First-principles data

| compound | space group | case | method | result | measured |
|---|---|---|---|---|---|
| ZrSiO4 | F-43m, No. 216 | - | SevenNet-l3i5 (machine-learned potential) | average volume per atom 24 A^3/atom | ZrSiO4 (I41/amd): volume = 10.97 Å³/atom (diffraction) |
| ZrPt2Se6 | P-3m1, No. 164 | P_Se (site 2 of 3), 1 in 24 | r2SCAN+D3(BJ) | substitution energy 0.8 eV | - |
| In2GaP3 | I-4m2 | (100) surface, 10.1 Å film | PBE+D3(BJ) | computed Eg 1.0 eV | - |
| CdCl2 | R-3m, No. 166 | 2D form, 1 layer | LDA | direction-averaged hole mass mh (harmonic mean) 1.009 m₀ | - |
| CuAsS | - | (001)-oriented slab, about 11 Å thick, with Bi for the outermost As | GGA-PBE | N(E) within ~0.2 eV of EF 0.382 states/eV per atom | - |
| Zn2SnGeO6 | R3 | neutral Sn vacancy, 40-atom cell | GGA-PBE | total spin magnetic moment of the cell 4 μ_B; largest atomic spin magnetic moment 0.347 μ_B | - |
| hematite (Fe2O3) | - | - | optB86b-vdW | computed Eg 0.0 eV | optical gap = 2.15 eV (roughly, at room temperature, from the reflectance spectrum, on a powder) |
| TiN | P63/mmc, No. 194 | (10-10) slab, 7.6 Å film | GGA-PBE | N(E) within ~0.2 eV of EF 0.387 states/eV per atom | - |